Relaxed structures from a DFT study of interstitial B in WS2 (P63/mmc)

They can include metastable forms and reference structures, such as a clean host or a free molecule. Learned potentials proposed many of the starting structures, and made any amorphous part.

A periodic cell (BS36W18, charge +1), relaxed in r2SCAN+rVV10 with forces of up to 0.22 eV/Å left:
55
Lattice="9.5115 0 0 4.7557 8.2372 0 0 0 12.4942" pbc="T T T"
B 12.708 7.341 1.133
S 7.955 0.947 1.471
S 4.795 6.42 1.47
S 11.11 6.418 1.46
S 1.639 0.948 1.559
S 4.768 0.942 1.554
S 3.198 3.667 1.553
S 6.362 3.679 1.576
S 9.554 3.68 1.581
S 7.959 6.442 1.583
W 6.346 1.821 3.134
W 9.556 1.825 3.131
W 3.202 1.853 3.132
W 4.747 4.589 3.136
W 7.95 4.592 3.118
W 11.154 4.585 3.138
W 6.357 7.365 3.133
W 9.546 7.369 3.137
W 12.719 7.354 3.275
S 1.619 0.938 4.698
S 4.786 0.94 4.703
S 7.958 0.984 4.734
S 3.203 3.681 4.705
S 6.357 3.674 4.677
S 9.548 3.679 4.679
S 4.819 6.409 4.735
S 7.957 6.43 4.68
S 11.104 6.414 4.729
S 12.707 7.332 7.744
S 3.196 1.841 7.766
S 6.361 1.846 7.761
S 9.544 1.846 7.761
S 4.782 4.58 7.761
S 7.952 4.587 7.767
S 11.12 4.58 7.76
S 6.375 7.335 7.762
S 9.531 7.334 7.761
W 1.618 0.931 9.323
W 4.787 0.931 9.322
W 7.958 0.933 9.303
W 3.202 3.677 9.321
W 6.373 3.678 9.324
W 9.542 3.678 9.324
W 4.788 6.423 9.305
W 7.959 6.421 9.325
W 11.127 6.422 9.305
S 12.708 7.334 10.834
S 3.197 1.841 10.879
S 6.371 1.837 10.876
S 9.532 1.837 10.877
S 4.779 4.593 10.876
S 7.951 4.586 10.883
S 11.124 4.591 10.876
S 6.362 7.33 10.877
S 9.543 7.331 10.877
